DFT results

NbMoS2Se2 (P-6m2) by LDA => calculated band gap 0.0 eV
alpha-CsCl (Pm-3m) by PBEsol => volume 34 Å³ per atom [experimental value: volume 34.84 Å³/atom (diffraction)]
beta-Cu2HgI4 (I-42m), (101) facet, d_slab = 10.8 Å by PBEsol => electron affinity 4.2 eV
Li2Sn5 (P4/mbm), (100) facet, d_slab = 15.3 Å by PBE+D3(BJ) => density of states within about 0.2 eV of the Fermi level 0.421 states/eV per atom
Hg5STe4 (Imm2), (100) facet, d_slab = 4.5 Å by PBEsol => mean distance to the nearest neighbour 2.645 Å, distance between the film's outermost nuclei 3.215 Å, shortest distance between two atoms 2.468 Å
wurtzite AlN, neutral N self-interstitial (N_i), in the nitrogen-rich limit, using a cell of 36 atoms by PBEsol => formation energy 4.7 eV
L10 FeNi (P4/mmm) by rev-vdW-DF2 (remark: doubtful: it includes the strain energy of another functional's geometry) => energy of mixing from Fe and Ni in the Fm-3m structure -90.35 meV/atom
TiIn (P-6m2) by r2SCAN => density of states within about 0.2 eV of the Fermi level 0.762 states/eV per atom, mean Fermi velocity 3.640 10⁵ m/s, spin polarisation near the Fermi level -27.61 %, largest spin moment on one atom 0.800 μB
orthorhombic TiNiSi (Pnma), (001) surface, 3.5 Å film by PBE => mean distance to the nearest neighbour 2.341 Å, distance between the film's outermost nuclei 2.114 Å, shortest distance between two atoms 2.226 Å
B19 TiAu (Pmma) by PBEsol => calculated band gap 0.0 eV
Hf3CN2 (P-3m1), B substituting for N, 25% B by LDA => density of states within about 0.4 eV of the Fermi level 0.277 states/eV per atom
Sr3Cd2InAl6Sb3 (P31m) by PBEsol (remark: doubtful: the cell and its end members may not have kept one structure) => energy of mixing from SrInAl2Sb and SrCdAl2Sb in the P3m1 structure 3.956 meV/atom
In2TaVO8 (Amm2) by r2SCANh (remark: doubtful: it includes the strain energy of another functional's geometry) => energy of mixing from InVO4 and InTaO4 in the Cmcm structure 9.199 meV/atom
chalcopyrite AgGaSe2 (I-42d), S substituting for Se, 1 in 20 by HSE06@PBE => calculated widest gap near the Fermi level 1.452 eV, calculated gap between filled and empty levels 1.452 eV [experimental value: undoped AgGaSe2 (chalcopyrite, I-42d): band gap 1.8 eV (298 K)]
Sn3GeO8 (Immm), neutral O self-interstitial (O_i), vs. pure elements, 24 atoms/cell by MACE-MPA-0 (machine-learned potential) => formation energy 2.3 eV
CaZrBi2 (R-3m), (11-20) facet, d_slab = 6.5 Å by PBE => surface energy 0.8 J/m²
TaNb, (010) film, about 14 Å thick ({110} on the underlying cubic axes) by PBEsol => density of states within about 0.2 eV of the Fermi level 1.298 states/eV per atom
tetragonal MoGe2, (101) facet, d_slab = 6.2 Å by PBE => work function 4.7 eV
La4N2S3 (Pnnm), (100) facet, d_slab = 10.2 Å by PBE => mean distance to the nearest neighbour 2.529 Å, shortest distance between two atoms 2.277 Å
h-MgO (P63/mmc), neutral Mg vacancy (V_Mg), in the magnesium-rich limit, using a cell of 32 atoms by PET-OMat-S (machine-learned potential) => formation energy 8.1 eV
Zn3SSe2 (P3m1), (11-20) facet, d_slab = 8.0 Å by PBE => calculated smallest direct gap 2.012 eV
Ba2SrSn3O9 (P-3m1) by rigid-ion Morse (force field) => bulk modulus 154 GPa
Zr2CN (P4/mmm) by PET-OMat-S (machine-learned potential) => energy of mixing from ZrN and ZrC in the Fm-3m structure -50.65 meV/atom
IrPd (P4/mmm) by revTPSS => calculated band gap 0.0 eV
Mg2Si (Fm-3m), (111) facet, d_slab = 18.3 Å by PBEsol => surface energy 0.7 J/m²
LuF3 (P-3m1) by r2SCAN => volume 14 Å³ per atom
CuPt-ordered Ga2PAs (R3m), (11-20) surface, 5.9 Å film by HSE06@PBE => calculated band gap 0.9 eV [experimental value: bulk Ga2PAs (alloy, F-43m): band gap 2.0 eV (300 K)]
Re2RuPtSi2 (Pmn21), neutral H interstitial, 24-atom cell by PBEsol => density of states within about 0.4 eV of the Fermi level 0.549 states/eV per atom
Cs2AuCuO2 (C2/m), (010) facet, d_slab = 5.8 Å by r2SCAN => surface energy 0.2 J/m²
SiO2 (Ima2), neutral Si vacancy (V_Si), in the silicon-rich limit, using a cell of 36 atoms by revPBE+D3(BJ) (remark: doubtful: it includes the strain energy of another functional's geometry) => formation energy 15.8 eV
W3Ge2Si4 (C2/m), (010) facet, d_slab = 9.2 Å by PW91 => calculated band gap 0.0 eV
GaAl2PAs2 (P3m1), (11-20) facet, d_slab = 7.9 Å by PBE+D3(BJ) => electron affinity 4.2 eV